{"formula": "(131)-oriented thorium(IV) carbide surface", "sg": "Cmcm", "xc": "DFT (r2SCAN)", "E_vac − EF [eV]": 2.69}
{"formula": "Y2NiAs2", "sg": "P63/mmc", "case": "(10-12) surface, no spin", "xc": "DFT (r2SCAN)", "E_vac − EF [eV]": 2.99}
{"formula": "WMnB", "sg": "Fmmm", "case": "(103) surface", "xc": "DFT (r2SCAN)", "E_vac − EF [eV]": 4.57}
{"formula": "MnCr2VTe6", "sg": "P-31m", "case": "(2-1-11) surface", "xc": "DFT (r2SCAN)", "E_vac − EF [eV]": 5.01}
{"formula": "(110)-oriented manganese mononitride surface", "sg": "F-43m", "xc": "DFT (r2SCAN)", "E_vac − EF [eV]": 4.51}
{"formula": "FeCo3", "sg": "Immm", "case": "(112) surface", "xc": "DFT (r2SCAN)", "E_vac − EF [eV]": 4.56}
{"formula": "Hf-Pt-Cu compound HfPtCu", "sg": "Pnma", "case": "(001) face", "xc": "DFT (r2SCAN)", "E_vac − EF [eV]": 4.83}
{"formula": "MnFeSi (manganese iron silicide)", "sg": "Pnma", "case": "(012) face", "xc": "DFT (r2SCAN)", "E_vac − EF [eV]": 4.38}
{"formula": "Fe-Ni compound Fe3Ni", "sg": "P4/mmm", "case": "(311) face", "xc": "DFT (r2SCAN)", "E_vac − EF [eV]": 4.18}
{"formula": "(211)-oriented face-centered cubic gold surface", "xc": "DFT (r2SCAN)", "E_vac − EF [eV]": 5.08, "experimental value": "Au (fcc, Fm-3m): work function 5.26 eV (He I UPS)"}
{"formula": "NiPd2Zn", "sg": "Fm-3m", "case": "(331) surface", "xc": "DFT (r2SCAN)", "E_vac − EF [eV]": 4.48}
{"formula": "Nb-Be-Sn compound Nb6BeSn", "sg": "Pm-3", "case": "(111) face", "xc": "DFT (r2SCAN)", "E_vac − EF [eV]": 3.77}